Simulation summary

PBEsol gives tetragonal ScNbP2 (scandium niobium phosphide) (P4/mmm) (remark: without LO-TO splitting) a highest zone-center phonon of 398 cm⁻¹. PBEsol gives orthorhombic intermetallic La2Rh2PdGa3 (Amm2) a volume of 20.1 Å³ per atom. PBEsol predicts that orthorhombic intermetallic FeCoPt2 (Pmmm) has a density of states within about 0.2 eV of the Fermi level of 1.025 states/eV per atom, a mean Fermi velocity of 3.056 10⁵ m/s, a spin polarisation near the Fermi level of -60.10 % and a largest spin moment on one atom of 2.918 μB. HSE06+D3 gives C2HCl5 (Pnma) (at 1.5 GPa) a volume of 19.7 Å³ per atom. r2SCAN predicts that hexagonal BaPdS3 (barium palladium sulfide) (P63/mmc) has a lattice constant a of 6.681 Å, a lattice constant c of 6.025 Å, a density of 4.847 g/cm³ and a mean distance to the nearest neighbour of 2.588 Å. EAM (force field) gives monoclinic intermetallic Co3PtNi4 (Cm) a lowest optical phonon at the zone centre (negative if imaginary) of 71.63 cm⁻¹. r2SCAN+D3(BJ) predicts that monoclinic C12H16CdN2S8 (C2/m) (+0.8% equibiaxial strain in (010)) has an electron effective mass of 1.83 electron masses. SCAN predicts that Sc4PdNi3 (R-3m) (-3% biaxial strain in the (0001) plane) has a density of states within about 0.2 eV of the Fermi level of 0.639 states/eV per atom. PET-MAD-S 1.6 (machine-learned potential) gives monoclinic Bi2InS4I (C2/m) a lowest optical phonon at the zone centre (negative if imaginary) of 33.52 cm⁻¹. HSE06 predicts that trigonal Sr3PbSn2O9 (strontium lead tin oxide) (P-3m1) (at 16 gigapascals) has a lattice constant a of 5.647 Å, a lattice constant c of 6.928 Å, a density of 7.389 g/cm³, a mean distance to the nearest neighbour of 2.148 Å, a shortest distance from O to its first shell of neighbours of 1.973 Å and a longest distance from O to its first shell of neighbours of 2.044 Å. PBEsol predicts that tetragonal GdBi2O4Cl (P4/mmm) (-1% equibiaxial strain in (001)) has a volume of 16.4 Å³ per atom. Experimentally, unstrained GdBi2O4Cl (P4/mmm) has a volume of 16.75 Å³/atom (diffraction). OFR2 predicts that L12 Ni3Al (-2% equibiaxial strain in (001)) has a density of states within about 0.2 eV of the Fermi level of 0.728 states/eV per atom, a mean Fermi velocity of 2.696 10⁵ m/s, a spin polarisation near the Fermi level of -52.14 % and a largest spin moment on one atom of 0.281 μB. As measured, unstrained Ni3Al (cubic Cu3Au type (L1_2), Pm-3m) has an ordered moment of 0.075 μB (for Ni, magnetisation). PET-OMat-S (machine-learned potential) predicts that tetragonal intermetallic YPdSn2 (P4/nmm) has a lowest optical phonon at the zone centre (negative if imaginary) of 49.06 cm⁻¹. rVV10 gives In4SeS (P-3m1) a density of states within about 0.4 eV of the Fermi level of 0.307 states/eV per atom. r2SCAN gives rhombohedral Pb6CdSTe6 (R3m) ((0001)-plane biaxial strain: +1%, cell clamped out of plane) an energy relative to the unstrained cell of 1.928 meV/atom and a mean in-plane stress, positive in tension of 0.982 GPa. r2SCAN+D3(BJ) predicts that triclinic C31H16Br2N9 (P-1) has a volume of 11.9 Å³ per atom. In the lab, it shows a volume of 12.22 Å³/atom (293 K, diffraction).